Calculated properties

* ordered Zr0.5Ti0.5O2 (P2/c): HSE06 computed smallest direct gap 4.386 eV; vs observed: Zr0.5Ti0.5O2 (alloy, Pbcn): band gap = 3.65 eV (diffuse reflectance at room temperature)
* ordered Zn0.75Hg0.25S0.5Se0.5 (Cm): GLLB-SC electron effective mass 0.12 electron masses
* FeHf2NbO8 (Cmm2): r2SCAN magnetic moment 0.4 μB per atom
* Cd2Cl3Br (P-6m2): PBEsol+D3(BJ) (remark: doubtful) hole mass (harmonic mean over directions) 2.753 m_e
* Au4C3 (R-3m): r2SCAN density of states within about 0.2 eV of the Fermi level 0.410 states/eV per atom
* KSnF3 (potassium trifluorostannate(II)) (Pm-3m): LDA (remark: doubtful) electron effective mass 0.72 electron masses
* Nb2Ti3N5 (Immm), at the lattice parameters of Hf2Ti3N5: PBEsol mean distance to the nearest neighbour 2.141 Å, mean distance from the Nb site to its 6 nearest neighbours 2.201 Å
* CuPt-ordered In0.5Ga0.5P, (0001) plane strained biaxially by +1.5%: PBEsol lowest optical phonon at the zone centre (negative if imaginary) 62.85 cm⁻¹
* β′-AgZn (Pm-3m): PBE volume 16 Å³ per atom; vs observed: volume = 15.72 Å³/atom (diffraction)
* ordered In0.5Ga0.5S (P-6m2): PET-OMAD-S+D3(BJ) (machine-learned potential) formation energy -0.6 eV per atom
* WC-type niobium nitride (P-6m2), uniaxially strained by +1% along [1-100]: PBE density of states within about 0.2 eV of the Fermi level 0.114 states/eV per atom, energy relative to the unstrained cell 1.621 meV/atom, uniaxial stress, positive in tension 4.801 GPa
* Hf2CN (Fd-3m): PBE (remark: doubtful: it includes the strain energy of another functional's geometry) formation energy -1.4 eV per atom
* Ba3ZrHf2O9 (P4/mmm), at the lattice parameters of Ba3ZrTi2O9: r2SCAN computed smallest direct gap 4.150 eV
* B2AlSb3 (I-4m2): HSE06@PBE computed smallest direct gap 0.824 eV
* NbWS2Se2, 2D form, in-plane εxx = εyy = +1.5%: PBE work function 5.6 eV
* Cu2O (Pn-3m), +1.6% biaxial strain in the (110) plane: PBE energy relative to the unstrained cell 0.933 meV/atom, mean in-plane stress, positive in tension 0.754 GPa
* CuAl2 (copper dialuminide) (P-3m1): PBEsol (remark: without LO-TO splitting) highest zone-center phonon 348 cm⁻¹
* SnHfO3 (R-3), -4.5% biaxial strain in the (0001) plane: rev-vdW-DF2 hole mass (harmonic mean over directions) 0.501 m_e, energy relative to the unstrained cell 47.22 meV/atom, mean in-plane stress, positive in tension -9.925 GPa
* CO2 (carbon dioxide) (P6_222): HSE03 computed band gap 8.2 eV
* wurtzite aluminum phosphide (P6_3mc), under uniaxial strain of +3% in the [11-20] direction, other dimensions fixed: PBEsol lowest optical phonon at the zone centre (negative if imaginary) 101.6 cm⁻¹, mean electronic relative permittivity 8.440; vs observed: unstrained AlP (F-43m): electronic permittivity = 7.56
* SnGe2N4 (P2_1/m), (100) plane strained biaxially by -0.5%: MACE-MPA-0 (machine-learned potential) energy relative to the unstrained cell 0.552 meV/atom, mean in-plane stress, positive in tension -1.259 GPa
* ordered In0.75Ga0.25As (R3m), uniaxially strained by +1.2% along [0001]: PBE mean transverse strain -0.254 %
* Ga6PNAs3Sb (Cm), (010) plane strained biaxially by -0.5%: PBEsol density of states within about 0.4 eV of the Fermi level 0.087 states/eV per atom
* PtPdSi2 (Pmn2_1): r2SCAN longest distance from Pd to its first shell of neighbours 2.926 Å
* MoReSe4 (P-6m2), at 6 GPa: MS2 density of states within about 0.2 eV of the Fermi level 0.466 states/eV per atom
* TiTaO4 (P-42_1m), (001) plane strained biaxially by -2.25%: PBEsol magnetic moment 0.2 μB per atom
* RbLaHfZrO6 (Cm): PBE lattice constant a 5.910 Å, lattice constant b 5.863 Å, lattice constant c 8.352 Å, density 6.772 g/cm³, mean distance to the nearest neighbour 2.200 Å, β of the conventional cell 90.02 °
* Hf3S2Se2Te2, 2D form, in-plane εxx = εyy = -0.5%: MACE-MPA-0 (machine-learned potential) energy relative to the unstrained cell 0.430 meV/atom, mean in-plane stress, positive in tension -0.327 N/m
* ordered Rb0.5Na0.5HO (Pm): mBJ computed band gap 6.6 eV
* TiSi2O6 (C222), under uniaxial strain of +2% in the [100] direction, other dimensions fixed: PBE computed smallest direct gap 4.236 eV
* ordered Hf0.5Zr0.5O2 (Cmmm), (001) plane strained biaxially by -3%: PBE0@PBE computed band gap 6.6 eV
* ScGe2SbTe5 (P3m1), -3% biaxial strain in (0001), no Poisson relaxation: HSE06 (remark: doubtful: the step to a band edge, which was taken from another method's bands, may not hold here) computed band gap 0.5 eV